Calculated properties

Calculations on Ba2ZnGa3Ge4 (space group P-4m2) with r²SCAN yield a mean interband ε2 from 800 to 2500 nm of 23. With r²SCAN, we obtain for Ba2Ga5Ge3 (space group Ibam) an electrons per atom (filled shells, Ge 4s) of 1.4, a band centre from the Fermi level (filled shells, Ge 4s) of -8.64 eV, an electrons per atom (filled shells, Ge 4p) of 2.9 and a band centre from the Fermi level (filled shells, Ge 4p) of -3.33 eV. With r²SCAN, we obtain for PrAs2 (space group P21/c) (remark: 4f levels left out) an energy above hull of 15 meV/atom and a density of 6.53 g/cm³. As measured, Co2FeGe (full-Heusler, Fm-3m) has a saturation moment per atom of 1.435 μB. Calculations on Co2FeGe (space group P4/mmm) with r²SCAN yield a magnetisation of 1.47 T and a spin polarisation at Fermi level of 34 %. With HSE06, we obtain for Rb2PrTmS4 (space group P2/m) (remark: 4f levels left out) a theoretical band gap of 3.10 eV. With r²SCAN, we obtain for ScMgRh4Al2 (space group P4/mmm) a resistivity times mean free path along worst axis of 20.7 ×10⁻¹⁶ Ω m². With r2SCAN+rVV10, we obtain for TlGaPaCl6 (space group P-31c) a volume of 32.9 Å³ per atom. Calculations on La2GaAl2 (space group C2/m) with r²SCAN yield a plasma frequency of 2.38 eV, a rms Fermi velocity of 3.08 ×10⁵ m/s, a resistivity times mean free path of 28.6 ×10⁻¹⁶ Ω m², a lowest plasma frequency of 2.18 eV, a highest plasma frequency of 2.60 eV and a resistivity times mean free path along best axis of 23.7 ×10⁻¹⁶ Ω m². With r2SCAN+U, we obtain for Ba4FeRuO8 (space group Cmmm) an elastic constant (C11) of 196 GPa, an elastic constant (C12) of 72.1 GPa, an elastic constant (C13) of 53.2 GPa, an elastic constant (C22) of 182 GPa, an elastic constant (C23) of 72.1 GPa and an elastic constant (C33) of 196 GPa. Calculations on Tl2SeCl2F4 (space group I4/mmm) with r2SCAN shifted to the HSE06 gap yield a refractive index at 589 nm (across c) of 1.97 and a refractive index at 589 nm (along c) of 2.43. With r2SCAN+SOC, we obtain for Ta5Cr4Fe (space group P4/mmm) an orbital moments (spins along c, Fe) of 0.036 μB and an orbital moments (spins along a, Fe) of 0.024 μB. With r²SCAN, we obtain for Rb3LaSb2O8 (space group P-3m1) a volume of 19.7 Å³ per atom. Calculations on Tl2Pt3SnS6 (space group P-3m1) with r²SCAN yield an energy above hull of 0.0 meV/atom, a cohesive energy of 4.11 eV/atom, a density of 7.67 g/cm³ and a formation energy with spin-orbit coupling of -0.562 eV/atom. With r²SCAN, we obtain for YMgPd2As2 (space group P63/mmc) an energy of formation of -0.94 eV per atom. With r²SCAN, we obtain for SrAgPoF (space group P4/nmm) an energy above hull of 15 meV/atom, a cohesive energy of 3.95 eV/atom, a density of 7.33 g/cm³ and a formation energy with spin-orbit coupling of -1.969 eV/atom. With r²SCAN, we obtain for V6Mo5Sn (space group Immm) a nearest neighbours (V–Mo) of 2.60 Å and a nearest neighbours (V–Sn) of 2.75 Å.